Simulation summary

DFT-HSE06 run on ordered Cd0.5Zn0.5SiP2 (space group I-4), point defect Hg_Cd, 1 of 5 replaced finished: calculated largest spacing between adjacent energy levels near the Fermi level = 2.136 eV, calculated energy gap between occupied and unoccupied states = 2.136 eV
DFT-HSE06 run on P2 Zn1 (space group Pna21), point defect Sn_P (site 1 of 2), 1 of 16 replaced (remark: doubtful) finished: calculated largest spacing between adjacent energy levels near the Fermi level = 0.959 eV, total magnetic moment per cell = 0.000 μB, largest local spin magnetic moment μ_spin = 0.000 μB [measured: undoped P2 Zn1 (P43212): band gap 2.1 eV (single crystal, indirect gap)]
r2SCAN0 run on Ba1 Cu2 O2 (space group I41/amd), point defect Se_O, 1 of 12 replaced finished: calculated largest spacing between adjacent energy levels near the Fermi level = 3.480 eV, calculated energy gap between occupied and unoccupied states = 3.480 eV
DD-r2SCANH run on ordered CuIn0.5Al0.5Te2 (space group I-42m), point defect Ag_Cu, 6.25% Ag doping (remark: doubtful: differences from other cells or methods may come from unequal k-meshes, smearings or other settings) finished: calculated largest spacing between adjacent energy levels near the Fermi level = 1.178 eV, calculated energy gap between occupied and unoccupied states = 1.178 eV
evGW0@r2SCAN run on K4Ru2OCl10 (space group I4/mmm), Te substituting for Cl (1-fold site), 1 in 20 finished: calculated largest spacing between adjacent energy levels near the Fermi level = 1.964 eV, calculated energy gap between occupied and unoccupied states = 1.964 eV
DD-RSH-CAM run on ordered In0.375Ga0.125Al0.5P (space group Pm), neutral point defect Vac_P (site 2 of 8), 32-site supercell finished: calculated largest spacing between adjacent energy levels near the Fermi level = 0.373 eV, calculated energy gap between occupied and unoccupied states = 0.000 eV
DFT-HSE06 run on Ba1 H1 I1 O1 (space group Pnma), point defect Cs_Ba, 12.5% Cs doping finished: calculated largest spacing between adjacent energy levels near the Fermi level = 4.834 eV, calculated energy gap between occupied and unoccupied states = 0.000 eV
DFT-HSE06 run on Al2 Ni1 O4 (space group Imma), neutral point defect Al_Ni, 28-site supercell finished: calculated largest spacing between adjacent energy levels near the Fermi level = 0.679 eV, calculated energy gap between occupied and unoccupied states = 0.063 eV, total magnetic moment per cell = 5 μB, largest local spin magnetic moment μ_spin = 1.698 μB [measured: undoped Al2 Ni1 O4 (spinel, Fd-3m): optical gap 3.34 eV (ceramic, 298 K, UV-Vis absorption)]
DD-r2SCANH run on ordered Mg0.375Zn0.625S0.625Se0.375 (space group P3m1) finished: calculated largest spacing between adjacent energy levels near the Fermi level = 3.346 eV, calculated energy gap between occupied and unoccupied states = 3.346 eV
HISS run on KBa4Bi3O (space group I4/mcm), neutral Ba vacancy (site 2 of 2), 36-atom cell (remark: doubtful: a hybrid seldom loses a moment, so this one has probably kept a false state from its start) finished: calculated largest spacing between adjacent energy levels near the Fermi level = 0.843 eV, total magnetic moment per cell = 0.000 μB, largest local spin magnetic moment μ_spin = 0.204 μB
DFT-PBEsol run on Cd1 Ge1 O4 Zn1 (space group I212121), point defect Sn_Ge, 1 of 4 replaced finished: calculated largest spacing between adjacent energy levels near the Fermi level = 1.272 eV, calculated energy gap between occupied and unoccupied states = 1.272 eV
MS1 run on Lu1 O3 Y1 (space group R3c), neutral point defect Y_Lu, 30-site supercell finished: calculated largest spacing between adjacent energy levels near the Fermi level = 4.877 eV, calculated energy gap between occupied and unoccupied states = 4.877 eV
PBE0 run on Rb2ZnAsH (space group P21/m), Al substituting for Zn, 1 in 6 finished: calculated largest spacing between adjacent energy levels near the Fermi level = 1.753 eV, calculated energy gap between occupied and unoccupied states = 1.753 eV, total magnetic moment per cell = 1 μB, largest local spin magnetic moment μ_spin = 0.123 μB
DFT-r2SCAN run on delafossite CuGaO2 (space group R-3m), Au substituting for Ga, 25% Au finished: calculated largest spacing between adjacent energy levels near the Fermi level = 0.467 eV, calculated energy gap between occupied and unoccupied states = 0.467 eV [measured: undoped CuGaO2 (R-3m): band gap 2.55 eV (powder, optical absorption)]
DFT-HSE06 run on ordered In0.5Al0.5P0.75As0.25 (space group P3m1) finished: calculated largest spacing between adjacent energy levels near the Fermi level = 2.162 eV, calculated energy gap between occupied and unoccupied states = 2.162 eV
DFT-r2SCAN run on Al2 Ca2 O5 (space group Ima2), point defect Co_Al (4-fold site), 1 of 8 replaced (remark: doubtful) finished: calculated largest spacing between adjacent energy levels near the Fermi level = 1.671 eV
DFT-HSE06 run on Ca6 Hf1 S8 (space group Fm-3m) finished: calculated largest spacing between adjacent energy levels near the Fermi level = 3.140 eV, calculated energy gap between occupied and unoccupied states = 3.140 eV
DFT-PBEsol run on calcite-type FeBO3 finished: calculated largest spacing between adjacent energy levels near the Fermi level = 0.620 eV, calculated energy gap between occupied and unoccupied states = 0.620 eV
HISS run on Cd3 Pb1 S4 (space group Pm), point defect As_S (next to 3 Cd), 1 of 16 replaced (remark: doubtful) finished: calculated largest spacing between adjacent energy levels near the Fermi level = 0.950 eV
DFT-PBEsol run on S3 Se2 Te1 Zn6 (space group P3m1), point defect Cu_Zn (site 4 of 6), 1 of 18 replaced finished: calculated largest spacing between adjacent energy levels near the Fermi level = 0.622 eV, calculated energy gap between occupied and unoccupied states = 0.000 eV
GLLB-SC run on ordered Cd0.5Zn0.5Te (space group Cm), point defect Hg_Cd (site 3 of 4), 12.5% Hg doping finished: calculated largest spacing between adjacent energy levels near the Fermi level = 1.337 eV, calculated energy gap between occupied and unoccupied states = 1.337 eV
RS-DDH run on B4 H16 Li1 Y1 (space group P-42m), neutral point defect Vac_H (site 2 of 3), 44-site supercell (remark: doubtful) finished: calculated largest spacing between adjacent energy levels near the Fermi level = 3.931 eV
DFT (LDA) run on Br3 In1 Mg1 (space group Pnma), neutral point defect Vac_Mg, 40-site supercell finished: calculated largest spacing between adjacent energy levels near the Fermi level = 1.145 eV, calculated energy gap between occupied and unoccupied states = 1.145 eV
DFT-PBEsol run on ordered Mg0.5Cd0.25Hg0.25Se (space group P3m1), point defect Li_Cd, 1 of 4 replaced (remark: doubtful: the moment doesn't fit the electron count, so bands are partly filled on this k-mesh) finished: calculated largest spacing between adjacent energy levels near the Fermi level = 0.695 eV, calculated energy gap between occupied and unoccupied states = 0.000 eV